MACE-MPA-0 (machine-learned potential) run on PbZnSe2 (R-3m) finished: elastic stiffness constant C44 = 22.56 GPa
MACE-MPA-0+D3(BJ) (machine-learned potential) run on Lu2GaAlO6 (P-6m2) finished: elastic stiffness constant C44 = 129.6 GPa, νH = 0.296, speed of sound (longitudinal, polycrystalline) = 5.985 km s⁻¹, polycrystalline transverse sound velocity = 3.221 km s⁻¹, Debye temperature from elastic constants = 473.7 K
MACE-MPA-0 (machine-learned potential) run on MgSnN2 (P-6m2) finished: elastic stiffness constant C44 = 95.55 GPa
BLYP run on In2GaP2As (P3m1) finished: elastic stiffness constant C44 = 27.07 GPa, νH = 0.237, empirically predicted hardness HV = 4.570 GPa, speed of sound (longitudinal, polycrystalline) = 4.461 km s⁻¹, polycrystalline transverse sound velocity = 2.620 km s⁻¹, Debye temperature from elastic constants = 286.9 K
MACE-MPA-0 (machine-learned potential) run on Bi2TiAlO6 (R3) finished: elastic stiffness constant C44 = 39.99 GPa, νH = 0.334, speed of sound (longitudinal, polycrystalline) = 4.589 km s⁻¹, polycrystalline transverse sound velocity = 2.291 km s⁻¹, Debye temperature from elastic constants = 333.7 K
PBEsol run on L12 ScPt3 (Pm-3m) finished: elastic stiffness constant C44 = 135.2 GPa, νH = 0.298, speed of sound (longitudinal, polycrystalline) = 4.687 km s⁻¹, polycrystalline transverse sound velocity = 2.516 km s⁻¹, Debye temperature from elastic constants = 336.1 K
revPBE run on B1 ScSb finished: elastic stiffness constant C44 = 22.99 GPa, νH = 0.270, speed of sound (longitudinal, polycrystalline) = 4.518 km s⁻¹, polycrystalline transverse sound velocity = 2.534 km s⁻¹, Debye temperature from elastic constants = 283.6 K
PBE run on AuGaO2 (P6_3/mmc) finished: elastic stiffness constant C44 = 28.75 GPa, νH = 0.340, speed of sound (longitudinal, polycrystalline) = 4.761 km s⁻¹, polycrystalline transverse sound velocity = 2.343 km s⁻¹, Debye temperature from elastic constants = 337.0 K
PET-OMat-S (machine-learned potential) run on Ta2Nb3N5 (P-6m2) finished: elastic stiffness constant C44 = 196.7 GPa, νH = 0.228, speed of sound (longitudinal, polycrystalline) = 7.622 km s⁻¹, polycrystalline transverse sound velocity = 4.522 km s⁻¹, Debye temperature from elastic constants = 669.6 K
MACE-MPA-0 (machine-learned potential) run on VTaNb2N4 (R-3m) finished: elastic stiffness constant C44 = 99.57 GPa
SevenNet-l3i5+D3(BJ) (machine-learned potential) run on Ca2BrI3 (P3m1) finished: elastic stiffness constant C44 = 4.37 GPa, νH = 0.298
PBEsol run on rock-salt LaSe (Fm-3m) finished: elastic stiffness constant C44 = 15.81 GPa, νH = 0.309, speed of sound (longitudinal, polycrystalline) = 4.321 km s⁻¹, polycrystalline transverse sound velocity = 2.271 km s⁻¹, Debye temperature from elastic constants = 251.2 K [expt.: Debye temperature = 231 K (NaCl type, calorimetric, from specific heat at helium temperatures)]
LDA run on SnSi5 (P3m1) finished: elastic stiffness constant C44 = 48.61 GPa, νH = 0.243, empirically predicted hardness HV = 7.788 GPa, speed of sound (longitudinal, polycrystalline) = 6.757 km s⁻¹, polycrystalline transverse sound velocity = 3.935 km s⁻¹, Debye temperature from elastic constants = 467.2 K
PET-MAD-S 1.6 (machine-learned potential) run on In3PAs2 (P3m1) finished: elastic stiffness constant C44 = 22.32 GPa, νH = 0.309, empirically predicted hardness HV = 3.873 GPa, speed of sound (longitudinal, polycrystalline) = 4.190 km s⁻¹, polycrystalline transverse sound velocity = 2.202 km s⁻¹, Debye temperature from elastic constants = 242.9 K
PBE+D3(BJ) run on BiPTe2 (P3m1), on the lattice of BiAsTe2 (remark: doubtful) finished: elastic stiffness constant C44 = 32.66 GPa, νH = 0.213
MACE-MPA-0 (machine-learned potential) run on ScInGa2O6 (R3) finished: elastic stiffness constant C44 = 68.77 GPa, νH = 0.316, speed of sound (longitudinal, polycrystalline) = 6.891 km s⁻¹, polycrystalline transverse sound velocity = 3.576 km s⁻¹, Debye temperature from elastic constants = 531.5 K
MACE-MPA-0+D3(BJ) (machine-learned potential) run on Zn2HfSnO6 (R3) finished: elastic stiffness constant C44 = 76.09 GPa, νH = 0.271, speed of sound (longitudinal, polycrystalline) = 5.784 km s⁻¹, polycrystalline transverse sound velocity = 3.241 km s⁻¹, Debye temperature from elastic constants = 473.9 K
r2SCAN run on In4PSb3 (P-4m2) finished: elastic stiffness constant C44 = 31.38 GPa, νH = 0.284, empirically predicted hardness HV = 3.677 GPa, speed of sound (longitudinal, polycrystalline) = 3.853 km s⁻¹, polycrystalline transverse sound velocity = 2.116 km s⁻¹, Debye temperature from elastic constants = 219.7 K
PET-OMat-S (machine-learned potential) run on AuCuAs (P4/nmm) finished: elastic stiffness constant C44 = 6.04 GPa
PET-OMat-S (machine-learned potential) run on Zr3Mo4CrN8 (P3m1) finished: elastic stiffness constant C44 = 177.0 GPa, νH = 0.271, speed of sound (longitudinal, polycrystalline) = 7.573 km s⁻¹, polycrystalline transverse sound velocity = 4.245 km s⁻¹, Debye temperature from elastic constants = 636.6 K
AM05 run on face-centered cubic Hf finished: elastic stiffness constant C44 = 69.63 GPa, νH = 0.305, speed of sound (longitudinal, polycrystalline) = 3.553 km s⁻¹, polycrystalline transverse sound velocity = 1.882 km s⁻¹, Debye temperature from elastic constants = 224.9 K [expt.: Hf (P63/mmc): Poisson's ratio = 0.29 (298 K), longitudinal speed of sound = 3.67 km/s (298 K), Debye temperature = 252 K (compiled low-temperature limit); Hf (hcp, P63/mmc): transverse speed of sound = 2000 m/s]
PET-OMat-S (machine-learned potential) run on MgCoO2 (R-3m) finished: elastic stiffness constant C44 = 95.46 GPa, νH = 0.214, speed of sound (longitudinal, polycrystalline) = 7.544 km s⁻¹, polycrystalline transverse sound velocity = 4.551 km s⁻¹, Debye temperature from elastic constants = 702.9 K
PET-OMAD-S (machine-learned potential) run on Lu4PtAuAg2 (R-3m) finished: elastic stiffness constant C44 = 31.33 GPa
PBEsol run on cubic TaC finished: elastic stiffness constant C44 = 181.9 GPa, νH = 0.229, speed of sound (longitudinal, polycrystalline) = 6.679 km s⁻¹, polycrystalline transverse sound velocity = 3.960 km s⁻¹, Debye temperature from elastic constants = 587.7 K [expt.: C44 = 153 GPa (B1, single crystal, ultrasonics), Poisson's ratio = 0.24 (face centered cubic), Debye temperature = 572 K (NaCl type, from elastic constants)]
MACE-MPA-0 (machine-learned potential) run on wurtzite CdS (P63mc) finished: elastic stiffness constant C44 = 12.79 GPa [expt.: C44 = 15.04 GPa (wurtzite)]
GFN1-xTB (tight binding) run on In4PAs3 (R3m) finished: elastic stiffness constant C44 = 13.09 GPa, νH = 0.373, empirically predicted hardness HV = 2.354 GPa, speed of sound (longitudinal, polycrystalline) = 3.783 km s⁻¹, polycrystalline transverse sound velocity = 1.705 km s⁻¹, Debye temperature from elastic constants = 189.2 K
LDA run on W (Im-3m) finished: elastic stiffness constant C44 = 146.0 GPa, νH = 0.302, speed of sound (longitudinal, polycrystalline) = 5.290 km s⁻¹, polycrystalline transverse sound velocity = 2.818 km s⁻¹, Debye temperature from elastic constants = 376.8 K [expt.: C44 = 161 GPa (bcc, single crystal, 298 K), Poisson's ratio = 0.28 (bulk), longitudinal speed of sound = 5200 m/s (typical value), transverse speed of sound = 2.89 km/s (ultrasonic), Debye temperature = 315 K (bcc, calorimetric)]
PET-OMAD-S (machine-learned potential) run on LiAgIn2Se4 (I-4) finished: elastic stiffness constant C44 = 20.02 GPa
MACE-MPA-0 (machine-learned potential) run on Al2InGaS6 (P-6m2) finished: elastic stiffness constant C44 = 34.30 GPa, νH = 0.392
MACE-MPA-0+D3(BJ) (machine-learned potential) run on ZnLa2O4 (I4/mmm) finished: elastic stiffness constant C44 = 47.65 GPa, νH = 0.318, speed of sound (longitudinal, polycrystalline) = 5.659 km s⁻¹, polycrystalline transverse sound velocity = 2.924 km s⁻¹, Debye temperature from elastic constants = 407.1 K
MACE-MPA-0 (machine-learned potential) run on Cu2BaGeO4 (P-3m1) finished: elastic stiffness constant C44 = 7.06 GPa
MACE-MPA-0 (machine-learned potential) run on Ti5NbC3N3 (P3m1) finished: elastic stiffness constant C44 = 196.7 GPa